In the lab, CdTe (zincblende, F-43m) shows a bulk modulus of 42 GPa. At the PW91 level, hexagonal CdTe shows a bulk modulus of 36 GPa.
At the CHGNet 0.3.0+D3(BJ) (machine-learned potential) level, AlSc2N3 (space group P-3m1) (+1.6% [0001] uniaxial strain, lateral dimensions fixed) shows a min. optical phonon freq. at Γ (imag. as negative) of 120.0 cm⁻¹.
According to PBEsol, half-Heusler YPdBi (space group F-43m) (remark: without LO-TO splitting) has a highest optical phonon frequency at Γ of 163 cm⁻¹.
According to LDA, Sr2ZrRuO6 (space group I4/m) has a total magnetic moment per atom of 0.20 μ_B/atom.
According to PBEsol, Sn2CoMgH6 (space group Amm2) has a density of electronic states g(E) within roughly 0.2 eV on either side of the Fermi level of 0.224 states/eV per atom.
At the PET-OMat-S (machine-learned potential) level, Sn2GeSi (space group Pmm2) (-1% biaxial strain in the (001) plane) shows an elastic strain energy of 1.421 meV atom⁻¹ and an average in-plane stress (σ_xx + σ_yy)/2 (tensile > 0) of -0.783 GPa.
According to MACE-MPA-0+D3(BJ) (machine-learned potential), BiSbTe2 (space group P3m1) (-3.6% biaxial strain in the (0001) plane, other dimensions held) (remark: without LO-TO splitting) has a highest optical phonon frequency at Γ of 178 cm⁻¹.
At the LDA level, a sheet of MoSe2 (strained -2% along both in-plane axes) shows a min. optical phonon freq. at Γ (imag. as negative) of 171.7 cm⁻¹.
According to PBEsol, TiTaW2Mo4 (space group R-3m) (+0.5% biaxial strain in the (0001) plane) has a strain perpendicular to the (0001) plane of -0.517 %.
At the optB88-vdW level, orthorhombic NiMnGe (+3.6% [010] uniaxial strain, lateral dimensions fixed) shows a total magnetic moment per atom of 1.00 μ_B/atom.
At the PBE+D3(BJ) level, Ti2CO2 (space group I-4m2) shows a mean atomic volume of 12.6 Å3/atom.
When CdSiO3 (P21/c) is measured, the band gap is 5.1 eV (powder, 10 K, synchrotron UV-VUV luminescence excitation edge). According to mBJ, CdSiO3 (space group C2/m) has a theoretical band-gap energy of 3.67 eV.
When unstrained CdCO3 (R-3c) is measured, the volume is 11.39 Å³/atom (diffraction). According to CHGNet 0.3.0 (machine-learned potential), otavite (CdCO3) (space group R-3c) (biaxial ε_∥ = +1.5%, (0001) plane) has a mean atomic volume of 12.1 Å3/atom.
According to SevenNet-0 (machine-learned potential), GaInS3 (space group P6_3/mmc) has a Hill-averaged shear modulus G_H of 17.71 GPa, a VRH-averaged elastic modulus E of 48.89 GPa, a c11 of 89.00 GPa, a c12 of 70.38 GPa, a c13 of 50.64 GPa and a c33 of 92.87 GPa.
According to r²SCAN, a sheet of Nb2SeTe3 (+0.8% uniaxial strain along a shortest lattice vector) has a density of electronic states g(E) within roughly 0.2 eV on either side of the Fermi level of 0.686 states/eV per atom, an elastic strain energy of 0.402 meV atom⁻¹ and a 2D uniaxial stress σ (positive in tension) of 0.589 N/m.
Measurements on TiO2 (P42/mnm) find a volume of 10.41 Å³/atom (diffraction). According to r²SCAN, TiO2 (space group P6_222) has a mean atomic volume of 19.8 Å3/atom.
According to MACE-MPA-0 (machine-learned potential), Mn3Co2Ni7 (space group P2/m) (+1.6% biaxial strain in the (001) plane) has a mean atomic volume of 11.7 Å3/atom.
According to r²SCAN, Pt3ZrSi3Ge (space group Pm) has a density of electronic states g(E) within roughly 0.2 eV on either side of the Fermi level of 0.414 states/eV per atom.
At the PET-MAD-S 1.6 (machine-learned potential) level, a sheet of NbTa3S8 (strained +2% along both in-plane axes) shows a min. optical phonon freq. at Γ (imag. as negative) of 79.18 cm⁻¹.
According to LDA, TiW2ZrSi4 (space group Pmm2) (external pressure of 4 GPa) has a density of electronic states g(E) within roughly 0.2 eV on either side of the Fermi level of 0.414 states/eV per atom.
According to PBE, CdZnSSe (space group Pmm2) has a mean atomic volume of 24.7 Å3/atom.
At the PBE level, SnHfS4 (space group Imma) (biaxial ε_∥ = -1.5%, (010) plane) shows an a-axis length of 7.225 Å, a b lattice parameter of 7.502 Å, a cell parameter along the c axis of 10.47 Å, a theoretical density of 4.980 g/cm³, a mean nearest-neighbor separation of 2.567 Å and a minimum first-shell distance around Sn of 2.589 Å.
According to PET-OMat-S (machine-learned potential), MoHfLi2O6 (space group R3) has a mean atomic volume of 10.9 Å3/atom.
According to PBE, Al2NiNb (space group I-4m2) (biaxially strained by +3% in the (001) plane, cell otherwise fixed) has a density of electronic states g(E) within roughly 0.2 eV on either side of the Fermi level of 0.874 states/eV per atom, an elastic strain energy of 25.32 meV atom⁻¹ and an average in-plane stress (σ_xx + σ_yy)/2 (tensile > 0) of 8.457 GPa.
At the SCAN level, B2 CoAl shows a density of electronic states g(E) within roughly 0.2 eV on either side of the Fermi level of 0.354 states/eV per atom and an average v_F of 3.216 10⁵ m/s.
At the PBEsol level, CoRh (space group P-6m2) (biaxial ε_∥ = +2.4%, (10-10) plane) (remark: without LO-TO splitting) shows a highest optical phonon frequency at Γ of 243 cm⁻¹.
Experiment gives TaYBa2O6 (Fm-3m) a = 8.423 Å (powder, X-ray diffraction). According to PBEsol, cubic double perovskite TaYBa2O6 has an a-axis length of 8.414 Å, a theoretical density of 7.141 g/cm³ and a mean nearest-neighbor separation of 2.211 Å.
According to MACE-MPA-0 (machine-learned potential), AlNiCu (space group I4mm) has a Hill-averaged shear modulus G_H of 37.60 GPa, a VRH-averaged elastic modulus E of 103.8 GPa, a c11 of 149.1 GPa, a c12 of 147.1 GPa, a c13 of 128.9 GPa and a c33 of 203.2 GPa.
At the PBEsol level, WCoP (space group Pnma) ([001]–[100] shear strain: +1.8%) shows a mean nearest-neighbor separation of 2.236 Å, a minimum first-shell distance around Co of 2.166 Å and a longest Co–X distance (X = first-shell neighbor) of 2.316 Å.
According to PBEsol, Bi2Pd (space group I4/mmm) (remark: doubtful) has a density of electronic states g(E) within roughly 0.2 eV on either side of the Fermi level of 0.417 states/eV per atom and an average v_F of 8.921 10⁵ m/s.
At the r2SCAN+rVV10 level, HfPdS4 (space group P2/m) shows a Hill-averaged shear modulus G_H of 22.87 GPa, a VRH-averaged elastic modulus E of 57.37 GPa and a Hill-averaged Poisson ratio of 0.254.
According to PET-MAD-S 1.6 (machine-learned potential), TiHfSe4 (space group Cmmm) has a ΔE_f of -1.27 eV atom⁻¹.